Computed values

WC run on monoclinic scandium indium nitride (Sc2InN3) [P21/m, No. 11] finished: calculated energy band gap = 1.21 eV
DFT (PBE) run on rhombohedral yttrium indium phosphide (YInP2) [R-3m, No. 166] finished: unit-cell edge length a = 4.001 angstrom, c-axis lattice parameter = 19.09 angstrom, density = 5.001 g/cm3, mean nearest-neighbour distance = 2.790 angstrom, minimum nearest-neighbour distance = 2.775 angstrom
r2SCAN meta-GGA run on BaIn2SiGe [I4mm], (100) surface, 4.6 Å film finished: calculated energy band gap = 0.00 eV
DFT (PBEsol) run on tetragonal thorium rhodium silicide (ThRhSi3) [I4mm, No. 107], (100) surface plane, 6.4 Å slab finished: surface energy = 1.51 J/m²
r2SCAN meta-GGA run on monoclinic Co3Ni2 intermetallic [C2/m, No. 12], (001) surface plane, 11.6 Å slab (remark: doubtful: it includes the strain energy of another functional's geometry) finished: surface energy = 2.77 J/m²
DFT (PBE) run on monoclinic silver zinc tin oxide (Ag2ZnSnO4) [C2/m, No. 12], (010) surface plane, 6.4 Å slab finished: surface energy = 0.75 J/m²
DFT (PBEsol) run on diamond cubic Si [Fd-3m], (001) surface, 12.2 Å film, hydrogen-capped finished: E_vac − E_CBM = 3.97 eV
SevenNet-0 (machine-learned potential) run on (110) vacancy-ordered double perovskite PtCs2Br6 surface, 15.0 Å slab finished: surface energy = 0.07 J/m²
DFT (PBEsol) run on galena (PbS) [Fm-3m], (001) surface, 5.9 Å film finished: IP = 4.43 eV [experiment: PbS (Fm-3m): ionisation energy = 5 eV (photoemission threshold)]
DFT-LDA run on TaNbO5 [Pm] finished: unit-cell edge length a = 3.817 angstrom, unit-cell parameter b = 3.835 angstrom, c-axis lattice parameter = 6.745 angstrom
PET-OMAD-S (machine-learned potential) run on VMo3 [Cmmm] finished: G_VRH = 83.16 GPa, polycrystalline Young's modulus (Hill) = 223.6 GPa, ν_VRH = 0.344, speed of sound (longitudinal, polycrystalline) = 6.056 km/s, polycrystalline shear wave velocity = 2.951 km/s, Debye temperature derived from elastic moduli = 402.7 K
HSE06 hybrid DFT run on (11-20) rhombohedral Mg4SiGe surface [R-3m, No. 166], 9.0 Å slab finished: calculated energy band gap = 0.94 eV
DFT-LDA run on rock-salt BaTe [Fm-3m, No. 225], neutral Te monovacancy, Te-rich limit, 32-atom supercell finished: formation enthalpy = 3.84 eV
DFT (PBEsol) run on (110) zinc-blende AlSb surface, 19.8 Å slab finished: IP = 4.86 eV [experiment: ionisation energy = 5.22 eV (single crystal, (110) face, 2e+17 carriers per cm³, 300 K, p-type, photoemission threshold)]
DFT (PBEsol) run on trigonal Zn3Hg3Se5Te [P3m1, No. 156], neutral antisite Se on the Hg sublattice (next to 4 Se), periodic cell with 36 atoms finished: mean outward displacement of first-shell atoms from the defect site = -0.006 angstrom, displacement d_max of the most displaced host atom = 1.022 angstrom
SevenNet-l3i5 (machine-learned potential) run on monoclinic yttrium niobium oxide (YNbO4) [P2/c, No. 13], (001) surface plane, 5.3 Å slab finished: surface energy = 0.73 J/m²
DFT (PBEsol) run on rhombohedral strontium calcium sulfide (SrCa4S5) [R-3m, No. 166] finished: volume = 23.2 A^3/atom
LAK run on monoclinic barium phosphide (Ba3P4) [Cc, No. 9], neutral interstitial H, P-rich limit, 28-atom supercell (remark: doubtful: it includes the strain energy of another functional's geometry) finished: formation enthalpy = 0.82 eV
PBE+rVV10L run on W3MoS8 [P-6m2], neutral H interstitial, 48-atom cell finished: calculated largest gap near E_F = 0.399 eV, calculated energy gap between occupied and unoccupied states = 0.000 eV [experiment: Mo0.25W0.75S2 (alloy, P63/mmc): band gap = 2.27 eV (1 layer, 300 K, scanning tunnelling spectroscopy)]
rVV10 run on monoclinic SnNbS3Se [Cm, No. 8], As substituting for S (site 5 of 6), on 1 of 18 sublattice sites finished: density of states N(E) averaged over approximately E_F ± 0.4 eV = 0.308 states/eV per atom
DFT (PBEsol) run on InAl2As3 [C222], P substituting for As (next to 3 Al and 1 In), 1 in 12 finished: ΔE_sub = -0.18 eV
DFT-LDA run on hexagonal zirconium chloride (ZrCl3) [P63/mcm, No. 193], biaxially strained by +1.6% in the (0001) plane (remark: doubtful: the k-points may have missed a band edge, or a crossing of bands) finished: density of states N(E) averaged over approximately E_F ± 0.4 eV = 0.584 states/eV per atom
DFT (PBEsol) run on tetragonal niobium arsenide (NbAs) [I41md, No. 109], (100) surface plane, 8.6 Å slab finished: mean nearest-neighbour distance = 2.555 angstrom, film thickness measured between the outermost atomic centers = 6.982 angstrom, minimum nearest-neighbour distance = 2.451 angstrom
PET-OMAD-S (machine-learned potential) run on SnGe3 [C2/m] finished: volume = 25.7 A^3/atom
MACE-MPA-0 (machine-learned potential) run on rhombohedral aluminum indium sulfide (Al3InS6) [R3, No. 146] finished: polycrystalline shear wave velocity = 3.336 km/s, Debye temperature derived from elastic moduli = 418.5 K
r2SCAN meta-GGA run on GaAlN2 [Pmc21], (010) surface, 11.0 Å film finished: calculated energy band gap = 2.51 eV
PBE0@PBE run on monoclinic cadmium zinc selenide (CdZnSe2) [Cm, No. 8], (010) surface plane, 6.2 Å slab finished: calculated energy band gap = 3.52 eV [experiment: bulk CdZnSe2 (alloy, F-43m): band gap = 2.1 eV (experimental value quoted from Adachi's 2009 compilation)]
PET-OMat-S (machine-learned potential) run on rhombohedral Al2In3As4Sb [R3m, No. 160] finished: G_VRH = 26.12 GPa, polycrystalline Young's modulus (Hill) = 66.73 GPa, elastic stiffness constant C11 = 86.10 GPa, elastic stiffness constant C12 = 31.51 GPa, elastic stiffness constant C13 = 28.76 GPa, elastic stiffness constant C33 = 99.99 GPa
vdW-DF-cx run on γ-TaNO finished: volume = 13.5 A^3/atom [experiment: volume = 13.51 Å³/atom (diffraction)]
DFT (PBE) run on WGe2 [I4/mmm], (100) surface, 8.3 Å film finished: density of states N(E) averaged over approximately E_F ± 0.2 eV = 0.512 states/eV per atom
DFT (PBEsol) run on B2 CdGd finished: volume = 25.6 A^3/atom
rev-vdW-DF2 run on monoclinic In2TeSe [C2/m, No. 12], two-dimensional (2D) nanosheet, 1 layer thick finished: ΔE_f = -0.24 eV per atom